Calculated properties

Experimentally, unstrained WS2 (3R, R3m) has a = 3.162, c = 18.5 Å and a density of 7.73 g/cm³.
Task: estimate the PBE+D3(BJ) result for 3R-WS₂ in R3m ((0001) biaxial strain, ε = -2.4%).
Answer: lattice constant a 3.081 Å, lattice constant c 18.33 Å, density 8.197 g/cm³, mean distance to the nearest neighbour 2.393 Å, shortest distance from W to its first shell of neighbours 2.393 Å and longest distance from W to its first shell of neighbours 2.394 Å

Q: What does GGA-PBE give for ScIn₂AlO₆ in Cm (uniaxial [100] strain of -1%)?
A: The lattice constant a is 12.98 Å, the lattice constant b is 3.278 Å, the lattice constant c is 6.275 Å, the density is 5.065 g/cm³, the mean distance to the nearest neighbour is 1.956 Å and the shortest distance from In to its first shell of neighbours is 2.006 Å.

Task: estimate the GGA-PBEsol result for K₂BaGeO₄ in I4̄.
Answer: lattice constant a 5.887 Å, lattice constant c 9.208 Å, density 3.665 g/cm³, mean distance to the nearest neighbour 2.103 Å, shortest distance from Ge to its first shell of neighbours 1.782 Å and longest distance from Ge to its first shell of neighbours 1.782 Å

When unstrained LaAlO3 (pseudocubic perovskite, R-3c) is measured, the density is 6.51 g/cm³ (single crystal, 298 K).
Task: estimate the GGA-PBE result for LaAlO₃ in I4/mcm (uniaxial [001] strain of +3%).
Answer: lattice constant a 5.343 Å, lattice constant c 7.902 Å, density 6.299 g/cm³, mean distance to the nearest neighbour 2.050 Å, shortest distance from Al to its first shell of neighbours 1.909 Å and longest distance from Al to its first shell of neighbours 1.975 Å

Task: estimate the GGA-PBEsol result for MgCdNF in P3m1.
Answer: lattice constant a 3.509 Å, lattice constant c 5.735 Å, density 4.608 g/cm³, mean distance to the nearest neighbour 2.046 Å, shortest distance from N to its first shell of neighbours 2.062 Å and longest distance from N to its first shell of neighbours 2.066 Å

Task: estimate the GGA-PBE result for AgCuAl₄ in P4/mmm.
Answer: lattice constant a 4.149 Å, lattice constant c 6.263 Å, density 4.303 g/cm³ and mean distance to the nearest neighbour 2.545 Å

In the lab, LaFe2P2 (I4/mmm) at ambient pressure shows a = 3.838, c = 11.006 Å (295 K).
Q: What does GGA-PBEsol give for LaFe₂P₂ in I4/mmm (at 2.5 gigapascals)?
A: The lattice constant a is 3.774 Å, the lattice constant c is 10.53 Å, the density is 6.918 g/cm³, the mean distance to the nearest neighbour is 2.358 Å and the mean distance from the La site to its 22 nearest neighbours is 3.325 Å.

Q: What does GGA-PBE give for CoNiSb₆ in C2/m?
A: The lattice constant a is 12.95 Å, the lattice constant b is 9.179 Å, the lattice constant c is 9.182 Å, the density is 7.279 g/cm³, the mean distance to the nearest neighbour is 2.550 Å and the β of the conventional cell is 134.9 °.

Q: What does GGA-PBEsol give for ordered CuIn₀.₅Al₀.₅O₂ in P2/m (uniaxial [010] strain of -0.75%)?
A: The lattice constant a is 5.420 Å, the lattice constant b is 3.037 Å, the lattice constant c is 5.977 Å, the density is 5.906 g/cm³, the mean distance to the nearest neighbour is 1.884 Å and the shortest distance from Al to its first shell of neighbours is 1.903 Å.

Task: estimate the r²SCAN result for ordered Ba₀.₅Sr₀.₅MnO₃ in P6̄m2 (spin polarization neglected).
Answer: lattice constant a 5.554 Å, lattice constant c 4.710 Å, density 5.686 g/cm³ and mean distance to the nearest neighbour 2.055 Å

Q: What does rev-vdW-DF2 give for TaWS₄ in P6̄m2?
A: The lattice constant a is 3.245 Å, the lattice constant c is 12.27 Å, the density is 7.315 g/cm³ and the mean distance to the nearest neighbour is 2.445 Å.

Q: What does GGA-PBE give for CdZnS2 in P3m1 (+0.75% uniaxial strain along [1-100])?
A: The lattice constant a is 4.028 Å, the lattice constant c is 6.620 Å, the density is 4.343 g/cm³, the mean distance to the nearest neighbour is 2.413 Å, the shortest distance from S to its first shell of neighbours is 2.352 Å and the longest distance from S to its first shell of neighbours is 2.559 Å.

Task: estimate the GGA-PBE result for CuGaAsCl in Cc (+0.75% uniaxial strain along [010]).
Answer: lattice constant a 8.500 Å, lattice constant b 7.959 Å, lattice constant c 7.018 Å, density 4.154 g/cm³, mean distance to the nearest neighbour 2.347 Å and shortest distance from Cl to its first shell of neighbours 2.311 Å

Q: What does GGA-PBE give for HfVP in Pnma?
A: The lattice constant a is 6.590 Å, the lattice constant b is 3.479 Å and the lattice constant c is 7.853 Å.

Q: What does GGA-PBEsol give for ordered Zr₀.₅Ti₀.₅N in R3̄m ((0001) biaxial strain, ε = +1%)?
A: The lattice constant a is 3.139 Å, the lattice constant c is 15.04 Å, the density is 6.486 g/cm³, the mean distance to the nearest neighbour is 2.182 Å, the shortest distance from Zr to its first shell of neighbours is 2.250 Å and the longest distance from Zr to its first shell of neighbours is 2.250 Å.

Task: estimate the r²SCAN result for Zr₃N₂O₃ in Cmc2₁ ((001) biaxial strain, ε = -0.75%).
Answer: lattice constant a 3.937 Å, lattice constant b 10.67 Å, lattice constant c 10.86 Å, density 5.091 g/cm³, mean distance to the nearest neighbour 2.068 Å and shortest distance from N to its first shell of neighbours 2.038 Å